DFT results

## Cd3MgS4 (R3m)
HSE06 hybrid DFT results
a-axis lattice constant: 4.126 Å
c lattice constant: 40.39 Å
density: 4.098 g cm⁻³
mean nearest-neighbour (NN) spacing: 2.510 Å
mean bond length at the S site for 4-fold coordination: 2.526 Å

## L12 TiCo3
r2SCAN meta-GGA results
remark: doubtful
a-axis lattice constant: 3.586 Å
density: 8.090 g cm⁻³
mean nearest-neighbour (NN) spacing: 2.536 Å
mean bond length at the Co site for 12-fold coordination: 2.536 Å
measured: a = 3.613 Å (cubic)

## Hf2MnNi2 (Immm)
r2SCAN meta-GGA results
a-axis lattice constant: 4.032 Å
unit-cell parameter b: 5.130 Å
c lattice constant: 7.574 Å
density: 11.22 g cm⁻³
mean nearest-neighbour (NN) spacing: 2.490 Å
mean bond length at the Hf site for 15-fold coordination: 2.995 Å

## BaNiS3 (P6_3/mmc)
r2SCAN meta-GGA results
a-axis lattice constant: 6.608 Å
c lattice constant: 5.740 Å
density: 4.471 g cm⁻³
mean nearest-neighbour (NN) spacing: 2.486 Å
mean bond length at the Ba site for 12-fold coordination: 3.415 Å

## chalcopyrite silver gallium sulfide
HSE06 hybrid DFT results
a-axis lattice constant: 5.764 Å
density: 4.623 g cm⁻³
mean nearest-neighbour (NN) spacing: 2.359 Å
measured: a = 5.757 Å, density 4.7 g/cm³ (chalcopyrite, 298 K)

## SnO (Pmn21)
r2SCAN+rVV10 results
a-axis lattice constant: 3.312 Å
unit-cell parameter b: 5.769 Å
c lattice constant: 3.954 Å
density: 5.922 g cm⁻³
mean nearest-neighbour (NN) spacing: 2.124 Å
mean bond length at the Sn site for 3-fold coordination: 2.132 Å
measured: SnO (tetragonal, PbO (red) type, P4/nmm): density 6.25 g/cm³

## M'-type yttrium tantalate
HSE06 hybrid DFT results
a-axis lattice constant: 5.110 Å
unit-cell parameter b: 5.476 Å
c lattice constant: 5.291 Å
density: 7.536 g cm⁻³
mean nearest-neighbour (NN) spacing: 1.973 Å
lattice angle β of the conventional cell: 96.51 degrees
measured: a = 5.295, b = 5.46, c = 5.108 Å (M' monoclinic, 300 K, P2/a setting, powder XRD, on the paper's own axes); YTaO4 (M' monoclinic, P2/c): density 7.55 g/cm³ (lightly doped phosphor)

## NbS2H, 2D sheet, two monolayers stacked with a 180° twist, sulfur above sulfur
HSE06+D3 results
a-axis lattice constant: 3.297 Å
thickness excluding van der Waals radii: 10.08 Å
distance between the centres of the two layers: 6.832 Å